Q: What does HSE06 give for monoclinic CaFeSi2O6 (C2/c, no. 15)?
A: The calculated band gap is 3.62 eV.

Q: What does r2SCAN+rVV10 give for monoclinic Ba4BiAsI2 (P2/m, no. 10)?
A: The calculated band gap is 0.99 eV.

Q: What does r2SCAN give for monoclinic Ag2Po (silver polonide) (P21/c, no. 14)?
A: The calculated band gap is 0.00 eV.

Task: estimate the HSE06 result for monoclinic CsPuCl6 (C2/m, no. 12).
Answer: calculated band gap 2.13 eV

Q: What does HSE06 give for orthorhombic CeMnH5 (Cmcm, no. 63)?
A: The calculated band gap is 1.32 eV.

Q: What does r2SCAN+rVV10 give for In2ZrBr6 (P21/c)?
A: The calculated band gap is 2.03 eV.

Q: What does r2SCAN+rVV10 give for orthorhombic Cs2AgTaSe4 (Fddd, no. 70)?
A: The calculated band gap is 2.43 eV.

Q: What does r2SCAN give for monoclinic Pd5Zn2 (C2/c, no. 15)?
A: The calculated band gap is 0.00 eV.

Q: What does r2SCAN give for monoclinic Pb2SiO4 (lead orthosilicate) (C2/c, no. 15)?
A: The calculated band gap is 3.13 eV.

Q: What does HSE06 give for hexagonal LiEu4(CN2)3I3 (P63/mmc, no. 194)?
A: The calculated band gap is 2.23 eV.

Q: What does HSE06 give for monoclinic C6H6AgNO2 (P21/c, no. 14)?
A: The calculated band gap is 4.42 eV.

Task: estimate the HSE06 result for KAgBr3 (R-3c).
Answer: calculated band gap 0.00 eV

Q: What does r2SCAN give for HfZrSi (Ima2)?
A: The calculated band gap is 0.00 eV.

Task: estimate the GW (G0W0 from r2SCAN) result for InGa3O6 (Cm).
Answer: calculated band gap 3.89 eV
As measured, In0.5Ga1.5O3 (alloy, monoclinic beta-Ga2O3 type (dominant), C2/m) has a band gap of 4.55 eV (film).

Q: What does r2SCAN give for tetragonal Na2TiWO6 (P4mm, no. 99)?
A: The calculated band gap is 1.94 eV.

Task: estimate the r2SCAN result for rhombohedral Ag4BiF8 (R-3m, no. 166).
Answer: calculated band gap 0.00 eV

Task: estimate the r2SCAN result for hexagonal Zr2Ti3Al (P-62c, no. 190).
Answer: calculated band gap 0.00 eV

Q: What does r2SCAN+rVV10 give for trigonal CsLiPtBr6 (P312, no. 149)?
A: The calculated band gap is 1.98 eV.

Q: What does HSE06 give for orthorhombic CaAu2SnS4 (I222, no. 23)?
A: The calculated band gap is 1.90 eV.

Q: What does r2SCAN+U+rVV10 give for orthorhombic K5VI8 (Cmmm, no. 65)?
A: The calculated band gap is 1.34 eV.

Task: estimate the HSE06 result for monoclinic PbTiO3 (lead titanate) (P21/m, no. 11).
Answer: calculated band gap 4.07 eV

Q: What does r2SCAN+rVV10 give for triclinic C3BiH9 (P-1, no. 2)?
A: The calculated band gap is 3.97 eV.

Q: What does GW (G0W0 from r2SCAN) give for monoclinic Sr2PdHfO6 (P21/c, no. 14)?
A: The calculated band gap is 3.20 eV.

Task: estimate the HSE06 result for orthorhombic Ba3TiP3 (Cmce, no. 64).
Answer: calculated band gap 0.00 eV